{"formula": "InGaAl₂O₆", "sg": "R3, rhombohedral", "xc": "DFT-r2SCAN", "average volume per atom [Å³/atom]": 9.8}
{"formula": "HgMg2SeTe2", "sg": "P3m1", "case": "+1.2% biaxial strain in the (0001) plane", "xc": "DFT-PBEsol", "average volume per atom [Å³/atom]": 31.7}
{"formula": "Hf₃VO₈", "sg": "Amm2, orthorhombic", "xc": "DFT-PBE", "average volume per atom [Å³/atom]": 10.9}
{"formula": "Cr₂Co₂₁B₆", "sg": "Fm3̄m, cubic", "xc": "DFT-PBE", "average volume per atom [Å³/atom]": 9.6}
{"formula": "Ge₃Si₂C", "sg": "P3m1, trigonal", "case": "-1% biaxial strain parallel to (112̄0)", "xc": "PET-OMat-S (machine-learned potential)", "average volume per atom [Å³/atom]": 18.3}
{"formula": "Pt5Ga3", "sg": "Cmmm", "case": "at 5 GPa", "xc": "DFT-PBE", "average volume per atom [Å³/atom]": 14.9, "expt.": "Pt5Ga3 (Cmmm) at ambient pressure: volume 14.74 Å³/atom (diffraction)"}
{"formula": "WMoBi₂I₂", "sg": "P6̄m2, hexagonal", "xc": "rev-vdW-DF2", "average volume per atom [Å³/atom]": 25.7}
{"formula": "Y₂Sc₂AlN₅", "sg": "Cm, monoclinic", "xc": "PET-OMat-S (machine-learned potential)", "average volume per atom [Å³/atom]": 12.5}
{"formula": "ordered InP₀.₆As₀.₄", "sg": "Cm, monoclinic", "case": "-2.4% axial strain in the [010] direction", "xc": "GFN1-xTB (tight binding)", "average volume per atom [Å³/atom]": 26.9}
{"formula": "AuCu3-type YSn₃", "xc": "MACE-MPA-0 (machine-learned potential)", "average volume per atom [Å³/atom]": 26.3}
{"formula": "Zr₆CN₃", "sg": "R3, rhombohedral", "case": "+0.75% axial strain in the [0001] direction", "xc": "DFT (LDA)", "average volume per atom [Å³/atom]": 14.1}
{"formula": "SnSSe", "sg": "P3̄m1, trigonal", "xc": "PET-OMat-S+D3(BJ) (machine-learned potential)", "average volume per atom [Å³/atom]": 24.3}